Calculated properties

Formula; Symmetry; System; Functional; Remark; Result; expt.
rhombohedral MnFe2Ni; R-3m, rhombohedral; -; PBEsol+DMFT; -; "largest lasting moment of a d shell in the paramagnet 2.981 μB; largest instantaneous moment of a d shell 3.327 μB"; -
orthorhombic MnFeB2; Amm2, orthorhombic; +4.5% equibiaxial strain in (001), other strain components zero; DFT-PBEsol; -; "density of states within about 0.2 eV of the Fermi level 0.557 states/eV per atom; mean Fermi velocity 2.844 10⁵ m/s; spin polarisation near the Fermi level -36.98 %; largest spin moment on one atom 1.775 μB; energy relative to the unstrained cell 61.20 meV/atom; mean in-plane stress, positive in tension 24.98 GPa"; -
tetragonal HfSiO4; I41/amd, tetragonal; shear strain of +1.5% between the [110] and [001] directions; PET-MAD-S 1.6 (machine-learned potential); -; "mean lattice thermal conductivity at 300 K 20.26 W/(m K); lattice thermal conductivity across the c axis at 300 K 18.55 W/(m K); lattice thermal conductivity along the c axis at 300 K 23.68 W/(m K); mean lattice thermal conductivity at 300 K with a single isotope of each element 20.41 W/(m K)"; unstrained HfSiO4 (I41/amd): thermal conductivity = 11 W/(m K) (polycrystal, 295 K), thermal conductivity = 13.3 W/(m K) (polycrystal, 97.6% dense, 303 K, laser flash and hot disk)
hexagonal Mo2Si; P-62m, hexagonal; -; DFT-PBEsol; -; "resistivity from phonons at 300 K (in the basal plane) 165.6 μΩ cm; resistivity from phonons at 300 K (along c) 38.56 μΩ cm; electron-phonon coupling constant λ 0.582; electrons' mean free path at 300 K 2.683 nm"; -
cubic CdSe; F-43m, cubic; +2% axial strain in the [110] direction; MACE-MPA-0+D3(BJ) (machine-learned potential); -; volume 29 Å³ per atom; unstrained CdSe (P63mc): volume = 28.05 Å³/atom (diffraction)
trigonal CoBi2O6; P-31m, trigonal; +0.8% axial strain in the [0001] direction; DFT-PBEsol; -; volume 12 Å³ per atom; -
NbAlN2; I41/amd; -; DFT-PBEsol; -; "density of states within about 0.2 eV of the Fermi level 0.215 states/eV per atom; shear modulus (Hill average) 175.7 GPa; Young's modulus (Hill average) 439.3 GPa; elastic constant C11 565.6 GPa; elastic constant C12 174.2 GPa; elastic constant C13 123.0 GPa"; -
triclinic In2SnS5; P1, triclinic; -; DFT-PBEsol; without LO-TO splitting; highest zone-center phonon 370 cm⁻¹; -
orthorhombic La4Se3O4; Amm2, orthorhombic; -0.8% isotropic strain within the (010) plane; DFT-r2SCAN; without LO-TO splitting; highest zone-center phonon 479 cm⁻¹; -
hexagonal Ag2Cu3In; P-62m, hexagonal; -; DFT-PBEsol; -; "elastic constant C33 210.3 GPa; elastic constant C44 37.95 GPa; Drude plasma energy (mean over directions) 7.714 eV; Drude plasma energy (in the basal plane) 7.101 eV; Drude plasma energy (along c) 8.812 eV; resistivity times mean free path, ρλ (mean over directions) 9.373 10⁻¹⁶ Ω m²"; -
hexagonal LiSnAs; P63mc, hexagonal; -; PET-MAD-S 1.6 (machine-learned potential); -; "elastic constant C11 54.51 GPa; elastic constant C12 82.07 GPa; elastic constant C13 1.28 GPa; elastic constant C33 66.10 GPa; elastic constant C44 2.29 GPa"; -
rhombohedral Ti2V3Fe; R-3m, rhombohedral; -; HSE12; -; density of states within about 0.2 eV of the Fermi level 0.363 states/eV per atom; -
trigonal In3NAsSb; P3m1, trigonal; +0.5% axial strain in the [1-100] direction; DFT-r2SCAN; doubtful; "electron-phonon coupling constant λ 0.332; electrons' mean free path at 300 K 6.981 nm"; -
rhombohedral InAu2Sb; R-3m, rhombohedral; -; DFT-HSE06; -; formation energy 0.0 eV per atom; -
tetragonal CoPb2; I4/mcm, tetragonal; -; PET-OMat-S (machine-learned potential); -; "shear modulus (Hill average) 22.53 GPa; Young's modulus (Hill average) 58.46 GPa; elastic constant C11 81.57 GPa; elastic constant C12 14.33 GPa; elastic constant C13 40.58 GPa; elastic constant C33 89.62 GPa"; -
orthorhombic CuZnVO4; Cmcm, orthorhombic; -; DFT-r2SCAN; -; volume 11 Å³ per atom; -
InGa3S4Te2; P1; -; PET-OMat-S (machine-learned potential); -; volume 28 Å³ per atom; -
Ti3NbAl4; C2/m; -; DFT-r2SCAN; -; mean distance from the Nb site to its 12 nearest neighbours 2.845 Å; -
trigonal Rb2LiRhBr6; P-3m1, trigonal; +2% axial strain in the [11-20] direction; SevenNet-0+D3(BJ) (machine-learned potential); -; "energy relative to the unstrained cell 0.603 meV/atom; uniaxial stress, positive in tension 0.326 GPa"; -
SnSi2Ge3; P3m1; -0.5% biaxial strain in the (0001) plane; DFT-PBEsol; -; strain normal to the (0001) plane 0.241 %; -
trigonal In2GeSb2Te7; P-3m1, trigonal; -; rVV10; -; "elastic constant C44 12.45 GPa; Poisson's ratio (Hill average) 0.320"; -
rhombohedral CdGa2Se2; R-3m, rhombohedral; -; PET-OMat-S (machine-learned potential); -; "shear modulus (Hill average) 7.59 GPa; Young's modulus (Hill average) 19.15 GPa; Poisson's ratio (Hill average) 0.261"; -
VPd3; Pm-3m; +0.75% uniaxial strain along [111]; DFT-HSE06; not the ground state; "density of states within about 0.2 eV of the Fermi level 0.703 states/eV per atom; spin polarisation near the Fermi level 34.63 %; largest spin moment on one atom 2.203 μB"; -
CdAu2F8; C2/m; on the lattice of MgAu2F8; r2SCAN+rVV10; without LO-TO splitting; highest zone-center phonon 637 cm⁻¹; -